C14H20MnN2O10 (space group P-1) by HSE06+D3(BJ) => average volume per atom 9.1 Å3/atom [measured: volume 9.37 Å³/atom (295 K, diffraction)]
TiPt8 (space group I4/mmm), -1% uniaxial strain along [001] by DFT (PBEsol) => average volume per atom 14.9 Å3/atom [measured: unstrained TiPt8 (I4/mmm): volume 14.96 Å³/atom (diffraction)]
Ti3Sb4 (space group I4/mmm) by DFT (PBEsol) => average volume per atom 20.1 Å3/atom
ZrPbF6 (space group Cmme) by SevenNet-0+D3(BJ) (machine-learned potential) => average volume per atom 14.5 Å3/atom
B2 RuTi (space group Pm-3m), uniaxially strained by -0.5% along [111] by SCAN+rVV10 => average volume per atom 14.3 Å3/atom [measured: unstrained RuTi (Pm-3m): volume 14.42 Å³/atom (diffraction)]
Rh2NbZr2 (space group Immm) by HISS => average volume per atom 18.6 Å3/atom
Mo2W3Ta3 (space group Immm), uniaxially strained by +1.2% along [001] by DFT (PBEsol) => average volume per atom 16.3 Å3/atom
Ge4SSe3 (space group Cmmm) by DFT (PBEsol) => average volume per atom 20.8 Å3/atom
SnTa4C2Se (space group P-6m2) by DFT (PBEsol) => average volume per atom 14.9 Å3/atom
Hg3BeS4 (space group P-43m), biaxial ε∥ = +1.2%, (001) plane by DFT (PBEsol) => average volume per atom 22.3 Å3/atom
AlScLu2O6 (space group C2/m), uniaxially strained by -3% along [010] by MACE-MPA-0 (machine-learned potential) => average volume per atom 11.1 Å3/atom
orthorhombic Ta3N5, biaxial ε∥ = -0.5%, (100) plane by r2SCAN meta-GGA => average volume per atom 12.8 Å3/atom [measured: unstrained Ta3N5 (Cmcm): volume 12.82 Å³/atom (diffraction)]
Pt2Mo (space group Immm), at 4 gigapascals by MEAM (force field) => average volume per atom 14.7 Å3/atom [measured: Pt2Mo (Immm) at ambient pressure: volume 14.77 Å³/atom (diffraction)]
TiFePd2 (space group I4/mmm) by EAM (force field) => average volume per atom 14.8 Å3/atom
SnSr2O4 (space group P2_1/c) by DFT (PBEsol) => average volume per atom 16.3 Å3/atom
Sc2LaO4 (space group Cmcm) by SevenNet-0 (machine-learned potential) => average volume per atom 12.9 Å3/atom
AlNi2PtSc4 (space group R-3m), biaxial ε∥ = -0.5%, (0001) plane by HSE12s => average volume per atom 17.3 Å3/atom
trigonal BaSi2 (space group P-3m1), biaxial ε∥ = +0.75%, (11-20) plane by r2SCAN meta-GGA => average volume per atom 25.8 Å3/atom [measured: unstrained BaSi2 (P-3m1): volume 25.20 Å³/atom (diffraction)]
PtS2 (space group P6_3mc) by DFT-LDA => average volume per atom 18.0 Å3/atom [measured: PtS2 (P-3m1): volume 18.26 Å³/atom (diffraction)]
SnNiAu2 (space group R3m) by PET-MAD-S 1.6 (machine-learned potential) => average volume per atom 18.5 Å3/atom
W2PbSnZn2O12 (space group P-3) by PET-MAD-S 1.6 (machine-learned potential) => average volume per atom 11.5 Å3/atom
NbTaAl2O8 (space group Pnc2), at 12 gigapascals by MACE-MPA-0 (machine-learned potential) => average volume per atom 9.9 Å3/atom
NbHfF6 (space group Fm-3m), biaxial ε∥ = -1%, (111) plane by DFT (PBEsol) => average volume per atom 17.5 Å3/atom
CuAgPdS4 (space group Imma), at 6 gigapascals by r2SCAN meta-GGA => average volume per atom 17.5 Å3/atom